crystal, space group, case, method, remark, calculated band gap [eV], lab value
ordered Hf₀.₅Ti₀.₅N, R-3m, "(11-20) surface, 6.2 Å thick layer", DFT (r2SCAN), -, 0.00, -
HfZr4N, P-1, "(110) surface, 11.1 Å film", HSE03, -, 0.00, -
Pt2In3, P-3m1, "(10-10) surface, 7.9 Å film", DFT-PBEsol, -, 0.00, -
CsTl₂NbTe₄, I-42m, "(100) surface, 8.2 Å thick layer", DFT-PBEsol, -, 1.38, -
Au₆Ag₅In, Immm, -, hybrid DFT (HSE06), -, 0.00, -
CoPdP, P4/nmm, "(100) surface, 3.6 Å film", PBEsol+DMFT, -, 0.00, -
V7W2Mo2, C2/m, "(001) surface, 17.1 Å film", hybrid DFT (HSE06), -, 0.00, -
chalcopyrite ZnGeN₂, -, "(110) surface, 4.8 Å thick layer", SOGGA, -, 1.41, bulk ZnGeN2 (Pna21): band gap = 3.4 eV (photoluminescence)
ordered MoSSe₀.₅Te₀.₅, Pm, -, rVV10, -, 0.66, -
PdTeSe, P2₁/m, "(010) surface, 9.8 Å thick layer", hybrid DFT (HSE06), -, 0.00, -
Mg₃PdAl, Pmmn, -, rev-vdW-DF2, -, 0.00, -
Sr₂AgAl, P2₁/m, "(010) surface, 7.0 Å thick layer", HSE12s, -, 0.00, -
CoCl₃, C2/m, "atomically thin sheet, 3-layer-thick film", HISS, -, 4.02, -
NbIr, P4/mmm, "(101) surface, 4.6 Å film", DFT (r2SCAN), -, 0.00, "bulk NbIr (phase not stated): band gap = 0 eV (a metal, no gap)"
Fe₂PtAl₃, P4/mmm, -, BEEF-vdW, -, 0.00, -
MnRhTe, F-43m, "(110) surface, 4.3 Å thick layer", HSEsol, -, 0.00, -
Rh2CoCu2Al5, Amm2, "(010) surface, 6.3 Å film", EV93, -, 0.00, -
Ti6Sn2O, Fm-3m, "(111) surface, 19.1 Å film", hybrid DFT (HSE06), -, 0.00, -
K₄Ba₄Hg₄Bi₃Sb, P-43m, -, MN15-L, -, 0.71, -
Cr₂AlC, R3m, "(11-20) surface, 8.4 Å thick layer", DFT (r2SCAN), doubtful, 0.00, "bulk Cr2AlC (P63/mmc): band gap = 0 eV (a metal, no gap)"
ordered Ba₀.₅Sr₀.₅MgIn₃, C222, -, hybrid DFT (HSE06), -, 0.00, -
Mg₄Au₅Al, P4/mmm, -, hybrid DFT (HSE06), -, 0.00, -
VNi, P4/nmm, "(110) surface, 10.4 Å thick layer", WC, -, 0.00, -
Pd₄Ag, Immm, "(010) surface, 7.8 Å thick layer", HISS, -, 0.00, -